DFT results

Task: estimate the PET-OMat-S (machine-learned potential) result for the yttrium scandium indium nitride Y2ScInN4 [Pmmm].
Answer: volume 13.6 Å³/atom

Q: What does r²SCAN+rVV10 give for As2B2GaSb [Imm2] (under biaxial strain of +1% in the (100) plane)?
A: The volume is 17.9 Å³/atom.

Task: estimate the r²SCAN+D3(BJ) result for SiSe2 (silicon diselenide) [I4/mcm].
Answer: volume 30.1 Å³/atom
Measurements on SiSe2 (Ibam) find a volume of 28.25 Å³/atom (diffraction).

Q: What does PBEsol give for TiNiSi3 [Cmmm]?
A: The volume is 14.0 Å³/atom.

Q: What does HSE06 give for Pt3Al intermetallic [Pm-3m] (under biaxial strain of +0.8% in the (110) plane)?
A: The volume is 14.7 Å³/atom.

Q: What does r²SCAN+D3(BJ) give for C3H6Cl6Si3 [P-1] (under an applied pressure of 2 GPa)?
A: The volume is 14.6 Å³/atom.
As measured, C3H6Cl6Si3 (P-1) at ambient pressure has a volume of 17.37 Å³/atom (293 K, diffraction).

Q: What does PET-OMAD-S (machine-learned potential) give for ordered Zn0.5Mg0.5Se [Cm] (Pm-type ordering)?
A: The volume is 24.2 Å³/atom.

Q: What does HISS give for MgMn2Pt9 intermetallic [P4/mmm] (remark: doubtful)?
A: The volume is 15.0 Å³/atom.